Computed values

Compound, Space group, Case, Method, Result, observed
thortveitite-type indium disilicate, -, "ε = -2.4% along [010], all other strain components zero", TASK, theoretical minimum direct band gap 5.145 eV, -
ordered Ga0.75Al0.25N, "I-42m, no. 121", "(001) plane strained biaxially by +2.4%, remaining dimensions unchanged", HSE06, theoretical minimum direct band gap 3.216 eV, "Ga0.75Al0.25N (alloy, P63mc): band gap 3.95 eV (film, 106 nm, 300 K, spectroscopic ellipsometry)"
stannite-type silver zinc tin sulfide, -, under biaxial strain of +1% in the (110) plane, HSE06, theoretical minimum direct band gap 1.367 eV; strain energy per atom 1.482 meV/atom; average of the two in-plane principal stresses (tension taken as positive) 1.023 GPa, -
cadmium germanium nitride, "I-42d, no. 122", under biaxial strain of +0.8% in the (001) plane, PBEsol, theoretical minimum direct band gap 0.786 eV, -
anti-ReO3 copper nitride, -, "ε = +3% along [111], all other strain components zero", CAM-B3LYP, theoretical minimum direct band gap 4.425 eV; strain energy per atom 5.519 meV/atom; tension-positive uniaxial stress 4.104 GPa, "Cu3N (cubic anti-ReO3, Pm-3m): smallest direct gap 1.68 eV (film, 300 K, FTIR transmission and reflection)"
GeSi3, P-4m2, +0.75% biaxial strain in the (001) plane, HSE06, theoretical minimum direct band gap 1.147 eV, -
Na2InYI6, "R3, no. 146", same cell size and shape as Na2InBiI6, HSE06, theoretical minimum direct band gap 3.555 eV, -
zinc hexafluorotitanate, "Fm-3m, no. 225", "(001) plane strained biaxially by +3%, remaining dimensions unchanged", HSE06, theoretical minimum direct band gap 6.695 eV, -
InGaAl2P3As, Cm, -, PBEsol, theoretical minimum direct band gap 1.555 eV, -
ordered Zr0.5Ti0.5SiO4, "Immm, no. 71", -, B1WC, theoretical minimum direct band gap 2.704 eV, -
TlBiSTe, "R3m, no. 160", same cell size and shape as KBiSTe, HSE06, theoretical minimum direct band gap 1.030 eV, -
lithium thioindate, "P3m1, no. 156", -, r2SCAN0, theoretical minimum direct band gap 4.555 eV, "LiInS2 (Pna21): band gap 3.56 eV (295 K, optical transmittance)"
Al2NP, "Pmn21, no. 31", at 12 gigapascals, HSE06, theoretical minimum direct band gap 1.176 eV, -
BaSr2Tl3S3Cl3, "Cm, no. 8", "(001) plane strained biaxially by +2%, remaining dimensions unchanged", optPBE-vdW, theoretical minimum direct band gap 2.568 eV, -
BaLu2O4, "Fd-3m, no. 227", same cell size and shape as BaY2O4, HSE06, theoretical minimum direct band gap 4.765 eV, -
chalcopyrite silver aluminum selenide, -, under uniaxial strain of +2% in the [001] direction, B1WC, theoretical minimum direct band gap 2.207 eV; strain energy per atom 0.918 meV/atom; tension-positive uniaxial stress 0.642 GPa, "unstrained AgAlSe2 (chalcopyrite, I-42d): band gap 2.55 eV"